According to GGA-PBEsol, InNaS2 (P-3m1) has an average volume per atom of 20.9 Å³/atom. As measured, InNaS2 (R-3m) has a volume of 20.76 Å³/atom (diffraction).
At the HSE level, Au2BaSi (Pmmn) shows an average volume per atom of 25.7 Å³/atom.
At the EAM (force field) level, γ-CuTi (ε_biax = -1.5% in the (110) plane) shows an average volume per atom of 14.5 Å³/atom. Experimentally, unstrained CuTi (P4/nmm) has a volume of 14.22 Å³/atom (diffraction).
According to PET-OMat-S (machine-learned potential), Al2InScN4 (R3m) (ε_biax = +1.5% in the (0001) plane) has an average volume per atom of 10.6 Å³/atom.